Simulation summary

| formula | symmetry | case | lab value | theory | remark | formation energy [eV/atom] |
|---|---|---|---|---|---|---|
| IrPtNi2Si4 | Pm | - | - | SevenNet-0 (machine-learned potential) | - | -0.62 |
| ordered Ta0.5Nb0.5P | P3m1 | - | - | GGA-PBE | - | -0.16 |
| ordered Hf0.25Zr0.75Se2 | I-42m | - | - | GGA-PBE | - | -1.08 |
| HfMoCSi | R3m | - | - | GGA-PBEsol | - | -0.45 |
| Li2Se | Fm-3m | - | formation enthalpy -434.1 kJ/mol (298 K, average of two measurements, calorimetry) | GGA-PBE | doubtful: it includes the strain energy of another functional's geometry | -1.26 |
| NiFe2 | Fm-3m | - | - | SevenNet-0 (machine-learned potential) | - | 0.48 |
| Ga2AlNAs2 | Imm2 | - | - | GGA-PBE | - | -0.27 |
| HfSnGe2O8 | Cmmm | - | - | SCAN | - | -2.32 |
| CdSi2 | R-3m | - | - | MACE-MPA-0 (machine-learned potential) | - | 0.28 |
| AgGaSeTe | Fmmm | - | - | MACE-MPA-0 (machine-learned potential) | - | -0.20 |
| Ti3W3Al2C4 | P3m1 | - | - | r²SCAN | - | -0.49 |
| Nb3GeO8 | P4/mmm | - | - | MACE-MPA-0 (machine-learned potential) | - | -2.24 |
| Cd4SeTe3 | P3m1 | - | - | GGA-PBEsol | - | -0.41 |
| BeHgF3 | Pm-3m | - | - | GGA-PBEsol | - | -1.91 |
| HfTaCSi | R3m | - | - | GGA-PBEsol | - | -0.61 |
| Au3Ag2In2Sn2 | Imm2 | - | - | TPSS | doubtful: it includes the strain energy of another functional's geometry | -0.06 |
| Zn4Se3Te | Pmm2 | - | - | GGA-PBEsol | - | -0.58 |
| Li2SiO3 | Cmc21 | - | formation enthalpy -1648.1 kJ/mol (298 K) | GGA-PBE | doubtful: it includes the strain energy of another functional's geometry | -2.52 |
| CaBSnN | P4/nmm | - | - | optB88-vdW | - | -0.58 |
| Zr2TiSiO8 | Cmm2 | - | - | GGA-PBEsol | - | -3.15 |
| Y2BiNbO7 | Imma | - | - | MACE-MPA-0 (machine-learned potential) | - | -2.87 |
| Nb2CN | Pmmm | atomic ordering with Pmmm symmetry | - | GGA-PBEsol | - | -0.93 |
| InBP2 | P-4m2 | - | - | PBE+D3 | doubtful: it includes the strain energy of another functional's geometry | 0.02 |
| CoCu3 | R-3m | - | - | MS2 | doubtful: it includes the strain energy of another functional's geometry | 0.02 |
| HfGe3Si2N8 | C2 | - | - | PET-MAD-S 1.6 (machine-learned potential) | - | -0.71 |
| K3Au3Sb2 | R-3m | - | - | RPBE | doubtful: it includes the strain energy of another functional's geometry | -0.49 |
| β-V2N | P-31m | - | formation enthalpy -264.5 kJ/mol (298 K) | GGA-PBEsol | - | -1.14 |
| NaNO2 | Imm2 | - | formation enthalpy -358.7 kJ/mol, or -0.9294 eV/atom (298 K) | MACE-MPA-0+D3(BJ) (machine-learned potential) | - | -1.09 |
| CdSc2SnO6 | P-6m2 | - | - | r²SCAN | - | -2.44 |
| In3P2As | Pmm2 | - | - | PET-MAD-S 1.6 (machine-learned potential) | - | -0.37 |
| AgTlSe | Pnma | - | formation enthalpy -74.3 kJ/mol (298 K, EMF) | GGA-PBEsol | doubtful: it includes the strain energy of another functional's geometry | -0.18 |
| ordered In0.75Ga0.25P | P-43m | - | - | MACE-MPA-0+D3(BJ) (machine-learned potential) | - | -0.22 |